We ran DFT (PBE) on In2Cd2Ca4Te (No. 139) and found that its formation energy from the elements is -0.58 eV per atom.
We ran r2SCAN+rVV10 on Th2SrBaN4 (No. 166) and found that its lowest Γ-point optical vibrational wavenumber is -24 cm^-1 and its maximum zone-center phonon frequency with LO-TO splitting is 507 cm^-1.
In experiments on PdAs2 (Pa-3), the volume is 17.87 Å³/atom (diffraction). We ran r2SCAN+rVV10 on palladium diarsenide (No. 2) and found that its volume per atom is 19.2 Å³/atom.
When Cd2RaAs2 (No. 139) is calculated with r2SCAN+rVV10, the volume per atom is 27.0 Å³/atom.
When RhAgS2 (No. 12) is calculated with r2SCAN meta-GGA, the εs is 17.1.
When platinum dibismuthide (No. 225) is calculated with r2SCAN+rVV10, the magnetic moment is 0.00 μB per atom.
When MgSi2B12 (No. 62) is calculated with r2SCAN+rVV10, the formation energy from the elements is -0.13 eV per atom.
We ran r2SCAN, averaged at 300 K on copper antimony diselenide (No. 156) and found that its average effective mass of holes is 0.44 m_0.
We ran r2SCAN+rVV10 on NbNaTe2 (No. 160) and found that its magnetic moment is 0.00 μB per atom.
We ran r2SCAN meta-GGA on tetragonal magnesium hydride and found that its κL along the highest-κ direction at 300 K (r2SCAN, BTE) is 47.70 W/mK, its mean free path above which phonons carry half of the heat at 300 K (Boltzmann transport, r²SCAN) is 40.0 nm, its mean κ_lat at 300 K with no phonon–isotope scattering (r2SCAN phonon BTE) is 44.15 W/mK, its 4ph scattering rate Γ_4ph normalised by the total rate for heat-carrying modes at 300 K (BTE with r2SCAN force constants) is 5 %, its κL along a at 300 K (BTE, r2SCAN) is 32.61 W/mK and its b-axis κl at T = 300 K obtained by solving the BTE with the r²SCAN functional is 32.61 W/mK.
When In7Nb2C (No. 166) is calculated with r2SCAN, for the best-conducting or the mean polarisation, the lowest plasmon energy (best-conducting or mean polarization) is 12.99 eV.
When Ni2KSe2 (No. 139) is calculated with r2SCAN+rVV10, the smallest principal value of ħω_p is 1.83 eV, the planar-surface αs is 67 %, the plasmonic quality factor −ε1/ε2 at 633 nm is 0.00 and the reflectivity at 633 nm is 25 %.
When ZrLiCl4 (No. 10) is calculated with HSE06+D3, the volume per atom is 21.3 Å³/atom.
We ran r2SCAN+rVV10 on antimony(III) oxyfluoride (No. 76) and found that its formation energy from the elements is -1.89 eV per atom.
When CuYBaS3 (No. 63) is calculated with r2SCAN meta-GGA, the high-frequency dielectric constant ε∞ is 6.03, the wavenumber of the softest optical phonon is 62 cm^-1, the maximum zone-center phonon frequency with LO-TO splitting is 333 cm^-1 and the copper vibration frequency with the remaining atoms frozen is 125 cm^-1.
We ran DFT (PBEsol) on AuSb3 (No. 166) and found that its Allen–Dynes logarithmic average frequency is 9.1 meV, its London magnetic penetration depth of the defect-free crystal is 30 nm, its coherence length ξ of the defect-free superconductor is 226 nm, its superconducting gap anisotropy on the Fermi surface is 35 % and its product λ⟨ω²⟩ of EPC constant and mean square phonon frequency is 91 meV².
We ran r2SCAN+rVV10 on GaNaSeS (No. 69) and found that its εs is 12.5.
When VNbCaO6 (No. 1) is calculated with r2SCAN+rVV10, the εs is 21.2.
When Ca3Y(BO3)3 (Cm) is calculated with r2SCAN meta-GGA, the volume per atom is 12.2 Å³/atom.
We ran r2SCAN meta-GGA on CsV3O6(SeO3)(TeO3) (P63) and found that its algebraically smallest principal piezoelectric strain constant under a polar-axis field is 3.2 pC/N, its max. thickness-shear k² is 1.4 %, its maximum effective transverse piezoelectric coefficient e31,f is 0.38 C/m² and its (e31,f²/ε)_max is 1.7 GPa.
We ran DFT (PBEsol) on SnPbHf6 (No. 200) and found that its volume per atom is 21.3 Å³/atom.
When GeSbTe2Cl (No. 160) is calculated with r2SCAN+rVV10 with independent particles and HSE06's gap, the independent-particle electronic dielectric constant is 18.97, the polarization anisotropy of the absorption onset is 0.01 eV and the absorption coefficient at 589 nm is 39.13 per μm.
When ScPb (I41/amd) is calculated with r2SCAN meta-GGA, the crystal density is 8.64 g cm⁻³, the E_coh per atom is 3.95 eV per atom and the density of states at the Fermi energy is 0.311 per eV per atom.
We ran PBEsol with the coupling to phonons on HfRhSi (Pnma) and found that its Sommerfeld coefficient is 7.54 mJ/(mol K²).
We ran r2SCAN with spin-orbit coupling on CH3NH3SnI3 (No. 6) and found that its Rashba parameter at the conduction band minimum (r2SCAN) is 1.69 eV Å, its Rashba spin-orbit coupling strength at the top of the valence band in r2SCAN is 0.94 eV Å and its valley splitting at the valence band maximum (r2SCAN) is 0.000 meV.
When NaHgAs (Pbcm) (element: Na) is calculated with r2SCAN+rVV10, harmonic, the r2SCAN frequency of the lowest optical mode at Γ (negative values denote imaginary frequencies) is 16 cm^-1, the r2SCAN wavenumber of the highest optical mode at Γ excluding the non-analytical term is 232 cm^-1, the min. cell-doubling phonon freq. (r2SCAN, imaginary as negative) is 13 cm^-1, the r2SCAN most negative phonon frequency (0 if no imaginary modes) is 0 cm^-1, the highest lattice vibrational frequency from the r2SCAN meta-GGA is 238 cm^-1 and the mean vibrational frequency from the r²SCAN functional is 110 cm^-1.
We ran r2SCAN meta-GGA on Ga2Hg3Mg5 (No. 123) and found that its calculated band gap is 0.00 eV.
We ran DFT (PBEsol) on LiCu3S8 (R-3) (wavelength: 633, thickness: 10) and found that its smallest principal value of ħω_p is 3.49 eV, its intermediate principal plasma energy normalized to the largest is 1, its reflectivity at 633 nm is 12 %, its plasmonic quality factor −ε1/ε2 at 633 nm is 0.00, its L* is 48 and its a* is -2.
When CuC4N3 (P21) is calculated with r2SCAN+D4, the magnetic moment is 0.00 μB per atom.
When AuPtLa (No. 62) is calculated with DFT (PBEsol), the volume per atom is 21.8 Å³/atom.
We ran HSE06 hybrid DFT on Ga2UO6 (P-31m) and found that its calculated minimum direct band gap is 3.31 eV.
When RbMgPS4 (I222) is calculated with r2SCAN+rVV10, the volume per atom is 27.4 Å³/atom.